Calculated properties

InCdF3 (Pm-3m) by DD-r2SCANH → computed minimum vertical band gap 5.488 eV
ZrTe₂S₆ (C2/m), -2% biaxial strain in the (001) plane by HSE06+D3(BJ) → computed band gap 1.15 eV
ordered Pb₂Ge₁.₅Si₁.₅ (Imm2), on the lattice of Sn4Ge3Si3 by HISS → computed band gap 0.00 eV
TiNbCo₂NiAl (C2/m) by vdW-DF-cx (remark: doubtful: it includes the strain energy of another functional's geometry) → formation energy -0.35 eV per atom
Mg₂Hf₅Zr₃Zn₂ (Imm2) by HSE06 hybrid DFT → DOS near EF (about ±0.4 eV) 0.571 states/eV per atom
Zr₄BN₃ (Pm3̄m) by r2SCAN meta-GGA → average volume per atom 12.6 Å^3/atom
PdNiCl6 (R-3) by DFT (PBEsol) (remark: not the ground state) → formation energy -0.48 eV per atom
InGa₆P₇ (R3m) by HSE06 hybrid DFT → computed minimum vertical band gap 2.026 eV
Cs₂Sn₂Br₅Cl (Pmc2₁) by HSE06 hybrid DFT → formation energy -1.36 eV per atom
copper(I) selenide (Pn3̄m) by r2SCAN+D4 → average volume per atom 22.8 Å^3/atom [observed: Cu2Se (F-43m): volume 16.60 Å³/atom (diffraction)]
Zn₂Ga₃InO₈ (R3̄m) by DFT (PBEsol) → bulk modulus 173 GPa
Ru₃Ge₂ (P3̄m1) by PBEsol+DMFT → maximum dynamically screened moment of a d shell in the paramagnetic state 0.328 Bohr magnetons, instantaneous d-shell moment (maximum over sites) 1.512 Bohr magnetons, quasi-particle mass in units of the bare band mass 1.305
Nb₂RuNiSn₂ (I4̄2d) by HSE06 hybrid DFT → computed minimum vertical band gap 0.894 eV
Cs₆H₄IBr (C2/m) by MS-B86bl (remark: doubtful) → orientationally averaged effective hole mass (harmonic average) 1.630 m₀
Al2ZrO5 (Cmcm), +0.5% biaxial strain in the (001) plane by optB88-vdW → computed minimum vertical band gap 4.940 eV
LaHgHfSb₃ (P2₁/m) by MACE-MPA-0 (machine-learned potential) → average volume per atom 27.8 Å^3/atom
In₅GaAs₃Bi₃ (P3m1) by DFT-LDA (remark: doubtful: it includes the strain energy of another functional's geometry) → formation energy -0.01 eV per atom
Cd₂AuAg₆Zn₃ (C2/m) by r2SCAN meta-GGA → mean separation ⟨d⟩ between gold and its 12 closest neighbors 2.868 Å, mean separation ⟨d⟩ between cadmium and its 12 closest neighbors 2.896 Å
BaSrZn2In2 (P-3m1) by PET-OMat-S (machine-learned potential) → formation energy -0.35 eV per atom
LiFeSn2O6 (R3) by HSE06 hybrid DFT (remark: not the ground state) → lowest zone-center optical phonon frequency (negative if imaginary) 149.5 cm⁻¹
SrCu₂Ge (R3̄m) by MACE-MPA-0 (machine-learned potential) → average volume per atom 21.1 Å^3/atom
K₃AgO₂ (Ibam) by MACE-MPA-0 (machine-learned potential) → formation energy -1.01 eV per atom
TiV₂S₄Se₂ (P3̄m1), on the lattice of TiSn2S4Se2 by HSE06 hybrid DFT → magnetic moment 0.25 μ_B/atom
AlB2-type CaSi2 (P6/mmm) by HISS → lowest zone-center optical phonon frequency (negative if imaginary) -123.9 cm⁻¹